Simulation summary

Formula  Symmetry  System  Theory  Remark  Result  experimental value
LiYH4  #88  -  DFT-r2SCAN  -  computed band gap E_g 3.04 eV  -
Ca9CdO10  #65  -  DFT-r2SCAN  -  volume 13.7 Å^3/atom  -
Hf3Pb2C2  #166  -  DFT-r2SCAN  -  D_calc 12.15 g/cm^3; energy relative to competing phases 69 meV atom⁻¹; E_coh 6.39 eV per atom; density of states at the Fermi level 0.65 per eV per atom  -
CsBa24O24  Cmmm  -  r2SCAN+rVV10  -  percentage area of the main crystallographic form in the equilibrium habit 76 %; flatness of the minimum-surface-energy crystal shape 6.33; degree of elongation of the equilibrium particle shape 1.02; formation energy of a 5 nm nanoparticle -2.618 eV per atom  -
Ca3Y3ScAl6Sn3O24  #167  -  r2SCAN+rVV10  -  incompressibility 158 GPa  -
ScPt2Al  #225  -  DFT-r2SCAN  -  formation energy -1.18 eV per atom  -
In2SbP  #122  -  r2SCAN+rVV10  -  formation energy -0.26 eV per atom  -
Sc8Te7  #139  -  r2SCAN+rVV10  -  volume 25.8 Å^3/atom  -
CoNi5  P-6m2  -  DFT-r2SCAN  -  total magnetic moment per atom 0.92 Bohr magnetons per atom  -
MnAs (manganese arsenide)  #194  -  DFT-r2SCAN  -  volume 17.9 Å^3/atom  MnAs (Pnma): volume = 16.73 Å³/atom (diffraction)
spinel Y2CdS4  -  -  DFT-r2SCAN  -  D_calc 3.90 g/cm^3; energy relative to competing phases -2 meV atom⁻¹; E_coh 4.97 eV per atom  density = 3.94 g/cm³ (spinel, calculated from X-ray cell)
CrB-type scandium monosilicide  #63  -  r2SCAN with the RPA's correction  -  average E_f of a set of vacancies after RPA correction 2.11 eV  -
KNaNiP2  #69  -  DFT-r2SCAN  -  volume 20.6 Å^3/atom  -
Hf8Ti16O47Te  #8  -  DFT-r2SCAN  -  formation energy -3.39 eV per atom  -
Fe3Pd5  #65  -  DFT-r2SCAN  -  D_calc 10.32 g/cm^3; energy relative to competing phases 19 meV atom⁻¹; E_coh 4.45 eV per atom; density of states at the Fermi level 0.61 per eV per atom  -
Ca3Al2Hf2SiO12  #142  (110) surface  DFT-r2SCAN  perhaps lowered by a distortion  specific surface energy 2.67 J/m²  -
La2NiBi  #62  -  r2SCAN+rVV10  -  volume 28.7 Å^3/atom  -
CNS2F5  P-1  (11-1) surface  r2SCAN+rVV10  -  specific surface energy 0.13 J/m²  -
Zr3O3N2  #63  -  G₀W₀@r2SCAN, before the exciton  -  computed fundamental gap from G0W0 without electron–hole interaction 4.38 eV  -
LiCuAl  #164  (10-10) surface  DFT-r2SCAN  -  specific surface energy 0.94 J/m²  -
B20 cobalt monosilicide  #198  (100) surface, non-spin-polarized  r2SCAN+rVV10  -  specific surface energy 2.42 J/m²  -
CaYAl  #194  -  DFT-r2SCAN  -  D_calc 3.14 g/cm^3; energy relative to competing phases 35 meV atom⁻¹; E_coh 3.55 eV per atom; density of states at the Fermi level 0.21 per eV per atom  -
Tl3AgI4  #59  -  DFT-r2SCAN  -  ε_elec from r2SCAN 6.01  -
YBi3O6  #229  -  DFT-HSE06  -  computed E_g (direct) 3.37 eV  -
Ba2CuSi3  #191  (20-21) surface  DFT-r2SCAN  -  r2SCAN E_ads(NH3, molecular) -0.63 eV  -
Li20Al4H7F25  #146  -  DFT-r2SCAN  -  formation energy -2.72 eV per atom  -
LiCa5V3O9  C2/m  -  DFT-HSE06  -  volume 11.9 Å^3/atom  -
AgHg2BSe4  #82  -  r2SCAN+rVV10  -  formation energy -0.16 eV per atom  -
Sb32O47Se  #1  -  r2SCANh  -  formation energy -1.34 eV per atom  -
Na4Sn3GeP4  #156  -  r2SCAN+rVV10  -  volume 24.4 Å^3/atom  -
YFeSi  #129  -  DFT-r2SCAN  -  maximum magnetic moment on an individual atom 2.76 Bohr magnetons; magnetization 0.63 T; abs(P(E_F)) 20 %; energy change from FM to the most stable non-FM ordering 7 meV per magnetic atom  -
LiAgGa2O4  P-3m1  (01-12) surface  DFT-r2SCAN  -  ionisation energy 5.42 eV  -